In$_{2}$Au$_{4}$AsBi (I4/mmm) was studied in PET-OMat-S (machine-learned potential) (remark: doubtful: it relaxed to a cell whose proportions differ from the given one's by over 8%; without LO-TO splitting), where its highest Γ-point phonon frequency equals 140 1/cm.
MnCoNi$_{10}$ (C2/m) was studied in HSEsol, where its computed band gap E$_{g}$ equals 0.00 eV.
Within LDA, ordered HgSe$_{0.8}$Te$_{0.2}$ (R3m) is found to have a mean atomic volume of 29.3 Å3/atom.
Within r2SCAN, MgPb$_{2}$ZnTe$_{4}$ (R3m) (on the lattice of MgHg2ZnTe4) is found to have a softest optical mode frequency at q = 0 (negative if unstable) of -37.21 1/cm.
Pb$_{2}$SbBr (R$\bar{3}$m) was studied in PET-OMAD-S (machine-learned potential), where its isotropic shear modulus μ (Hill approximation) equals 15.92 GPa, its Young's modulus E in the Hill approximation equals 42.30 GPa, its elastic stiffness c11 equals 66.79 GPa, its elastic stiffness c12 equals 27.98 GPa, its elastic stiffness c13 equals 33.88 GPa and its elastic stiffness c33 equals 47.93 GPa.
YCoSi (P4/nmm) was studied in PET-OMat-S (machine-learned potential), where its mean atomic volume equals 17.4 Å3/atom.
Within r2SCAN, Mg$_{2}$SnGeN$_{4}$ (Pmn2$_{1}$) (-1.5% uniaxial strain along [100]) is found to have a mean atomic volume of 12.6 Å3/atom.
Within HSE06, Sb$_{4}$AlNAs$_{4}$ (I$\bar{4}$) (+1% uniaxial strain along [110]) (remark: doubtful) is found to have a computed band gap E$_{g}$ of 0.31 eV.
KLiMg$_{3}$O$_{4}$ (Cm) was studied in PBEsol, where its hole effective mass (harmonic mean over directions) equals 3.170 m_0, its isotropic shear modulus μ (Hill approximation) equals 43.32 GPa, its Young's modulus E in the Hill approximation equals 109.2 GPa, its Poisson's ratio (Voigt–Reuss–Hill average) equals 0.261 and its polycrystalline longitudinal sound velocity equals 6.987 km/s.
CdSbCl (P21/m) was studied in optB88-vdW, where its computed band gap E$_{g}$ equals 0.63 eV.
ordered Sn$_{0.25}$Si$_{0.75}$ (Pmmn) (-3% uniaxial strain along [010]) was studied in HSE06, where its computed smallest direct gap equals 0.949 eV.
As measured, unstrained NbPt2 (Immm) has a volume of 15.60 Å³/atom (diffraction). NbPt$_{2}$ (Immm) (+3% uniaxial strain along [010]) was studied in optB86b-vdW, where its mean atomic volume equals 16.1 Å3/atom.